Simulation summary

Compound, Space group, System, Method, Remark, Result, experimental value
AgAlS2, P-4m2, -, HSE, -, volume per atom 21.3 Å3/atom, AgAlS2 (P3m1): volume = 18.14 Å³/atom (diffraction)
CdIr2Sn2, "P-3m1, no. 164", -, r²SCAN, without LO-TO splitting, ω_max(Γ) 189 cm⁻¹, -
TaWSe3S, "Pm, no. 6", under biaxial strain of +0.75% in the (001) plane, HSE06+D3(BJ), -, volume per atom 19.2 Å3/atom, -
Dy2CuAu, Fm-3m, +3% shear strain between [110] and [001], HSE, -, net magnetization 2.58 μ_B/atom, -
HfRu2Ge, "P4/mmm, no. 123", -, GGA-PBEsol, -, lowest zone-centre optic mode frequency (negative when imaginary) 113.5 cm⁻¹; isotropically averaged linear thermal expansion coefficient (TEC) at 300 K 7.914 ppm/K; heat-capacity-weighted average of the mode Grüneisen parameters at 300 K 2.084, -
Ba2HfZrO6, Fm-3m, -, HSE, -, volume per atom 14.6 Å3/atom, -
CeHCl2, "P6_3/mmc, no. 194", -, r2SCAN+D3(BJ), doubtful: the cell isn't fully relaxed, calculated band-gap energy 0.23 eV, -
ordered In0.5Al0.5P, "P3m1, no. 156", -0.75% axial strain in the [0001] direction, r²SCAN, -, unit cell dimension a 4.014 Å; cell parameter along the c axis 6.560 Å; density 3.696 g cm⁻³; average nearest-neighbour interatomic distance 2.410 Å; minimum first-shell distance around P 2.356 Å; maximum first-shell P–neighbour separation r_max 2.549 Å, -
CaPdGa2Sn, "I4mm, no. 107", fixed CaPdGa2Ge cell, GGA-PBEsol, without LO-TO splitting, ω_max(Γ) 245 cm⁻¹, -
Al5As2P3, R3m, "+1.5% biaxial strain in the (0001) plane, other dimensions held", r2SCAN+D4, -, calculated band-gap energy 1.71 eV, -
Cs2KRbAgAuP2, "P1, no. 1", -, evGW0@r2SCAN, -, calculated band-gap energy 1.86 eV, -
VMoO2, "R-3m, no. 166", -, AM05, -, volume per atom 10.3 Å3/atom, -